First-principles data

Calculations on the (112̄0) ordered Cd₀.₅Zn₀.₅Se surface (R3m) (8.3 Å thick film) with HSE06@PBE yield a theoretical minimum direct band gap of 2.481 eV. As measured, bulk Cd0.5Zn0.5Se (alloy, F-43m) has a band gap of 2.1 eV (experimental value quoted from Adachi's 2009 compilation).
With PET-OMat-S+D3(BJ) (machine-learned potential), we obtain for K2AlInTe4 (I-42m) a modulus of rigidity (Hill average) of 12.48 GPa, a Hill Young's modulus EH of 31.34 GPa, a highest zone-center phonon frequency of the computed cell of 297.4 1/cm, a ΔE_mix vs. I4/mcm KAlTe₂ and I4/mcm KInTe₂ of 2.357 meV atom⁻¹, a ν (Hill average) of 0.256 and a longitudinal acoustic velocity (polycrystalline average) of 2.847 km s⁻¹.
Calculations on W2NiAl5 (P4/mmm) with GGA-PBE yield a maximum spin magnetic moment on a single atom of 0.230 μB.
With LDA, we obtain for the (100) surface of Cs2TiBrICl4 (I4mm) (11.1 Å film) a γ_surf of 0.16 J/m2.
Calculations on the (11-20) surface of AlGaN2 (P3m1) (6.3 Å film) with GGA-PBEsol yield an electron affinity of 3.64 eV.
With GGA-PBEsol, we obtain for TlInBi₂F₈ (Cm) (remark: doubtful: it includes the strain energy of another functional's geometry) a ΔE_mix vs. P21 TlBiF₄ and P21 InBiF₄ of 0.879 meV atom⁻¹.
With PBE0@PBE, we obtain for the (101̄0) Fe2P-type barium chloride surface (6.9 Å thick film) a theoretical minimum direct band gap of 7.477 eV.
Calculations on Co (Fm-3m) with WC yield a DOS near EF (about ±0.4 eV) of 1.135 states/eV per atom, a spin polarization P close to the Fermi level of -60.83 % and a maximum spin magnetic moment on a single atom of 1.689 μB. Measurements on Co (cubic close-packed (fcc), nanocrystalline, Fm-3m) find an ordered moment of 1.8 μB (film, 21.6 nm, for Co, 300 K, SQUID magnetometry).
Calculations on the (010) ordered PtGe₀.₅Si₀.₅ surface (P2₁/m) (3.7 Å thick film) with GGA-PBE yield a work function φ of 4.89 eV.
Calculations on WTe2 (Pmn21) with rVV10 yield a DOS near EF (about ±0.4 eV) of 0.296 states/eV per atom.
Calculations on a substitutional Ga impurity at the Pt site (GaPt) in vacancy-ordered double perovskite cesium hexaiodoplatinate (1 out of 4) with r²SCAN yield a substitutional energy of -0.23 eV.
Calculations on the (010) ordered TaAs₀.₅P₀.₅ surface (Imm2) (6.8 Å thick film) with SevenNet-0 (machine-learned potential) yield a γ_surf of 1.84 J/m2.
With r²SCAN, we obtain for a substitutional N impurity at the O site (NO) (next to 2 Ta) in TaNbO₅ (Pm) (1 out of 20) a M_tot per cell of 1 μB and a maximum spin magnetic moment on a single atom of 0.628 μB.
With GGA-PBEsol, we obtain for ZnCdIn₄S₈ (F4̄3m) a mean atomic volume of 22.0 Å^3/atom.
Calculations on InSnO₃Br (Pmmm) with GGA-PBE yield a mean atomic volume of 16.9 Å^3/atom.
With GGA-PBEsol, we obtain for a substitutional Zn impurity at the In site (ZnIn) in PtInGa (F4̄3m) (1 out of 8) a substitutional energy of 0.20 eV.
Calculations on the (11-20) surface of RuPt (P-6m2) (9.6 Å film) with LDA yield a DOS near EF (about ±0.2 eV) of 1.534 states/eV per atom.
Calculations on the (111) fluorite cadmium(II) fluoride surface (15.6 Å thick film) with GGA-PBEsol yield a theoretical band-gap energy of 3.03 eV. Measurements on bulk CdF2 (Fm-3m) find a band gap of 8.0 eV (approximate value).
Calculations on In₃PAs₂ (Imm2) with GGA-PBEsol yield a frequency of the lowest Γ-point optical mode (negative values denote imaginary frequencies) of 50.04 1/cm.
Calculations on a neutral Ru-on-Bi antisite defect (RuBi) in BiRuO₃ (R3c) (30-atom cell, μi = μi(pure element)) with PET-OMAD-S (machine-learned potential) yield a formation energy E_f of 2.17 eV.
With PBE+D3(BJ), we obtain for ordered NbSe₁.₅Te₀.₅ (P3m1) a ΔEf of -0.75 eV/atom.
With GGA-PBE, we obtain for a two-dimensional structure of Hf₄Zr₂Se₁₁S (remark: doubtful: it includes the strain energy of another functional's geometry) an alloy formation energy referenced to the corresponding Hf₂ZrS₆ and Hf₂ZrSe₆ sheets of -0.514 meV atom⁻¹.
Calculations on La8O4Se7S (P1) with PBEsol+D3(BJ) (remark: doubtful: it includes the strain energy of another functional's geometry) yield a ΔEf of -2.63 eV/atom.
With PET-OMat-S (machine-learned potential), we obtain for the (0001) 4H-germanium surface (P6₃/mmc) (hydrogen-terminated film, 6.7 Å thick) a surface energy γ relative to the bulk crystal and gas-phase H₂ of 0.210 J/m2.